r²SCAN run on trigonal HfNb₃Si₂C₆ (P3m1) (remark: without LO-TO splitting) finished: highest optical phonon frequency at Γ = 725 1/cm
DSH run on α-Li₂O, +6.75% shear, axes [001] and [110] finished: theoretical smallest valence-to-conduction band gap at the same k-point = 9.222 eV
HSE run on RhSn2 (Fm-3m), +2% biaxial strain in the (001) plane finished: D(E) averaged from about 0.2 eV below to about 0.2 eV above EF = 0.316 states/eV per atom, average Fermi velocity = 9.671 10⁵ m/s, E_strain = 8.577 meV/atom, average in-plane normal stress (+ tensile, − compressive) = 3.130 GPa
DFT-LDA run on PbZnSSe (P63mc) (remark: doubtful) finished: direction-averaged hole mass mh (harmonic mean) = 0.541 m0
DFT-LDA run on tetragonal Nb₅Ru (P4/mmm) finished: D(E) averaged from about 0.2 eV below to about 0.2 eV above EF = 0.802 states/eV per atom
MACE-MPA-0 (machine-learned potential) run on tetragonal NbIr₂ (I4/mmm) (remark: doubtful: the cell is unstable against strain in DFT) finished: elastic stiffness coefficient c11 = 227.8 GPa, elastic stiffness coefficient c12 = 395.0 GPa, elastic stiffness coefficient c13 = 201.4 GPa, elastic stiffness coefficient c33 = 260.6 GPa, elastic stiffness coefficient c44 = 61.22 GPa
r²SCAN run on tetragonal TiPdAu (I4mm), biaxially strained by -1.5% in the (110) plane (remark: without LO-TO splitting) finished: highest optical phonon frequency at Γ = 227 1/cm
r²SCAN run on trigonal SrLaPd₂Sb₂ (P3̄m1) finished: bulk modulus = 70 GPa
GGA-PBEsol run on hexagonal YSi₂ (P6/mmm), uniaxial [0001] strain of +1.6% finished: volume = 18.8 Å3/atom [measured: unstrained YSi2 (P6/mmm): volume = 17.71 Å³/atom (diffraction)]
WC run on delafossite CuInO2 (R-3m), +3.6% shear strain between [0001] and [1-100] finished: E_strain = 0.760 meV/atom, shearing stress = 0.475 GPa
HSE run on ω-Fe (P6/mmm) finished: wavenumber of the lowest-lying optical phonon at the Brillouin zone centre (negative if imaginary) = -39.02 1/cm
TPSSh run on Br2ICl (C2/m), -1.5% biaxial strain in the (001) plane finished: theoretical smallest valence-to-conduction band gap at the same k-point = 2.097 eV